Computed values

Q: What does r2SCAN+D3(BJ)-ATM give for Y6C3Se2S (C2/m) (+0.5% biaxial strain in the (001) plane)?
A: The atomic volume is 19.8 A^3/atom.

Task: estimate the DFT (LDA) result for SiGe (Iba2).
Answer: atomic volume 18.8 A^3/atom

Task: estimate the DFT (LDA) result for AgCu2Pt (P-6m2).
Answer: atomic volume 13.3 A^3/atom

Task: estimate the r2SCAN+SOC result for WMoIrCo (Pmmm) (+2.4% biaxial strain in the (001) plane).
Answer: atomic volume 14.3 A^3/atom

Task: estimate the r2SCAN+D3(BJ) result for C5H3ClN2O2 (P1) (at 6 GPa).
Answer: atomic volume 9.1 A^3/atom
As measured, C5H3ClN2O2 (P1) at ambient pressure has a volume of 11.50 Å³/atom (100 K, diffraction).

Task: estimate the DFT-r2SCAN result for CdZn5Te6 (R3m).
Answer: atomic volume 29.6 A^3/atom

Q: What does MS1 give for ScAuPtZn (F-43m)?
A: The atomic volume is 16.4 A^3/atom.

Q: What does DFT-r2SCAN give for Ba2Mg3O5 (Immm)?
A: The atomic volume is 14.3 A^3/atom.

Task: estimate the DFT-PBEsol result for In2AlGaTe4 (I-42m).
Answer: atomic volume 28.7 A^3/atom

Q: What does WC give for W2SiGe3 (Amm2)?
A: The atomic volume is 14.6 A^3/atom.

Task: estimate the DFT-r2SCAN result for MgHg4Se2Te3 (I-4m2).
Answer: atomic volume 32.7 A^3/atom

Q: What does PET-MAD-S 1.6 (machine-learned potential) give for Ba2AuN (R3m)?
A: The atomic volume is 28.0 A^3/atom.

Q: What does vdW-DF3-opt1 give for CsClF6 (R-3)?
A: The atomic volume is 16.4 A^3/atom.

Q: What does SevenNet-0 (machine-learned potential) give for WSiC2 (Pmc21)?
A: The atomic volume is 10.9 A^3/atom.

Q: What does DFT-r2SCAN give for Mg2ScPd2 (C2/m) (+0.8% uniaxial strain along [001])?
A: The atomic volume is 17.6 A^3/atom.

Task: estimate the rMS-RPBEl result for ZrP2 (P6/mmm).
Answer: atomic volume 16.4 A^3/atom
In experiments on ZrP2 (Pnma), the volume is 16.69 Å³/atom (diffraction).

Q: What does DFT-PBEsol give for Au5AgAl (P4/mmm)?
A: The atomic volume is 17.4 A^3/atom.

Task: estimate the rev-vdW-DF2 result for AgAu2TeSe3I (Cm) (remark: doubtful: it relaxed to a cell whose proportions differ from the given one's by over 8%).
Answer: atomic volume 27.6 A^3/atom

Q: What does DFT-r2SCAN give for Ca2ZrPbO6 (R3)?
A: The atomic volume is 13.7 A^3/atom.

Q: What does DFT-r2SCAN give for AgCd2GaSe4 (I-42m)?
A: The atomic volume is 26.9 A^3/atom.

Task: estimate the DFT-PBEsol result for TaRu3 (Pm-3m).
Answer: atomic volume 14.3 A^3/atom

Task: estimate the rev-vdW-DF2 result for AgLiIn2Se4 (I-4).
Answer: atomic volume 27.8 A^3/atom

Q: What does r2SCAN+rVV10 give for CaCdOSe (P63mc)?
A: The atomic volume is 20.7 A^3/atom.

Task: estimate the MACE-MPA-0 (machine-learned potential) result for Au4Cd2Sn3BiSb2 (I-42m).
Answer: atomic volume 25.8 A^3/atom

Task: estimate the PET-OMat-S (machine-learned potential) result for In4P3Sb (Pmm2).
Answer: atomic volume 28.7 A^3/atom

Q: What does HSE12s give for Ba3IrO6 (C2/m) (remark: not the ground state)?
A: The atomic volume is 16.5 A^3/atom.

Q: What does HISS give for Ba2CrNbS4O2 (I4/mmm) (remark: not the ground state)?
A: The atomic volume is 19.2 A^3/atom.

Task: estimate the DFT-r2SCAN result for Zr2CSi (P63/mmc).
Answer: atomic volume 16.2 A^3/atom

Q: What does DFT-HSE06 give for Y2AsTe (R-3m)?
A: The atomic volume is 26.7 A^3/atom.

Task: estimate the r2SCAN+D3(BJ) result for RaMgPH (P3m1) (+1% biaxial strain in the (0001) plane).
Answer: atomic volume 22.7 A^3/atom

Task: estimate the DFT-r2SCAN result for Na2TlInCl4 (P2/m).
Answer: atomic volume 27.0 A^3/atom

Task: estimate the vdW-DF3-opt1 result for CsNaTe (P-6m2).
Answer: atomic volume 41.1 A^3/atom